SG4 gives tetragonal MgHfZnCd (I4/mmm) (remark: doubtful: it includes the strain energy of another functional's geometry) an enthalpy of formation of -0.1 eV per atom.

MACE-MPA-0 (machine-learned potential) predicts that 6H hexagonal perovskite Ba3SrTa2O9 (pressurized to 6 GPa) has a volume per atom of 16 A^3/atom. When Ba3SrTa2O9 (P63/m) at ambient pressure is measured, the volume is 16.35 Å³/atom (diffraction).

hybrid DFT (HSE06) gives tetragonal Cs2GeCl2At2 (I4/mmm) a volume per atom of 41 A^3/atom.

PET-OMat-S (machine-learned potential) predicts that Hg3Zn2Se5 (Cm) has an enthalpy of formation of -0.4 eV per atom.

SOGGA gives tetragonal La8As4Sb3P (I4/mmm) (uniaxially strained by +4.5% along [001]) a strain energy per atom of 25.06 meV per atom and a uniaxial stress (tension positive) of 5.539 GPa.

HSEsol gives Zr3AlSe (Cmcm) (on the lattice of Zr3AlS) a theoretical electronic band gap of 0.0 eV.

MACE-MPA-0 (machine-learned potential) predicts that auricupride (AuCu3) has a volume per atom of 14 A^3/atom. In the lab, it shows a volume of 13.08 Å³/atom (diffraction).

HSE06+D3 gives rhombohedral C4Cl3CoO4Sn (R3) a frequency of the lowest Γ-point optical mode (negative values denote imaginary frequencies) of 46.55 cm-1.

hybrid DFT (HSE06) predicts that Zn3P2O8 (P-1) (-1.5% uniaxial strain along [010]) has an electron effective mass of 0.44 m_0.

r2SCAN+D3(BJ) gives monoclinic NbW2S5Te (Cm) ((010) biaxial strain, ε∥ = -1.5%, ε⊥ = 0) a mean nearest-neighbour distance of 2.436 angstrom, a shortest W nearest-neighbour distance of 2.374 angstrom and a d_max from W to its first coordination shell of 2.704 angstrom.

DFT (r2SCAN) gives InGaS3 (P61) (-3% uniaxial strain along [0001]) an electron effective mass of 0.26 m_0.

SevenNet-0 (machine-learned potential) gives tetragonal YbPd5Al2 (I4/mmm) an elastic stiffness constant C44 of 40.96 GPa, a Poisson's ratio from the Hill-averaged bulk and shear moduli of 0.389, a vL (polycrystal) of 4.115 km s⁻¹, a transverse sound velocity vt of the polycrystalline aggregate of 1.756 km s⁻¹ and an elastic Debye temperature θD of 234.6 K.

hybrid DFT (HSE06) predicts that monoclinic Rb4HClBr2 (P2/m) (remark: doubtful: it includes the strain energy of another functional's geometry) has an enthalpy of formation of -1.5 eV per atom.

DFT (r2SCAN) predicts that trigonal BaYCu2Sn2 (P-3m1) (with the lattice vectors of BaYCu2Pb2) has a N(E) within ~0.2 eV of EF of 0.418 states/eV per atom.

DFT (LDA) predicts that USb2 (Pnma) has a magnetic moment of 0.7 Bohr magnetons per atom.

rVV10 predicts that orthorhombic Zr2NbReS8 (Imm2) has an enthalpy of formation of -1.2 eV per atom.

r2SCAN+D3(BJ) gives monoclinic CuInBr4 (C2/m) (+2.4% isotropic strain within the (100) plane) a strain energy per atom of 6.423 meV per atom and an average in-plane stress (tensile positive) of 1.606 GPa.

DFT (r2SCAN) predicts that tetragonal GdZn2SiGe (P4/nmm) (remark: doubtful: it includes the strain energy of another functional's geometry) has a total energy with respect to the P4/mmm-ordered phase of 7.554 meV per atom.

mTASK predicts that monoclinic C12H8AuN5O3 (C2) has a theoretical min. direct gap of 2.200 eV.

sX-LDA predicts that rhombohedral Te (tellurium) (R-3) (pressurized to 2 GPa) has a theoretical electronic band gap of 0.6 eV. In experiments on Te (P3121) at ambient pressure, the band gap is 0.33 eV (0 K).

r2SCAN+rVV10 predicts that tetragonal V3Ta2Al (P4/mmm) has an enthalpy of formation of -0.1 eV per atom.

GW (G0W0@r2SCAN) predicts that Cd3Mg3SSe5 (Cm) has a theoretical min. direct gap of 2.801 eV.

r2SCAN+D3(BJ) predicts that monoclinic C2H7NS (Cc) (pressurized to 1.5 GPa) has a directional harmonic mean hole mass ⟨1/mh*⟩⁻¹ of 1.152 m_0.

PET-OMat-S (machine-learned potential) gives NaCuFeTeSe (P3m1) (remark: without LO-TO splitting) a highest Γ-point phonon frequency of 225 cm-1.